First-principles data

LDA run on La2CoO4 (space group I4/mmm) finished: magnetization M = 0.22 μB per atom
PBE run on PdPb2 (space group I4/mcm), at 1.5 GPa finished: average volume per atom = 24.5 Å^3/atom [experiment: PdPb2 (I4/mcm) at ambient pressure: volume = 22.95 Å³/atom (diffraction)]
EAM (force field) run on PdNi6Al (space group P4/mmm), -1.6% biaxial strain in the (001) plane finished: strain energy = 3.002 meV per atom, mean biaxial stress (tension positive) = -2.623 GPa
rSCAN run on ordered CuAl0.5Ga0.5O2 (space group P-3m1) finished: ΔEf = -1.88 eV/atom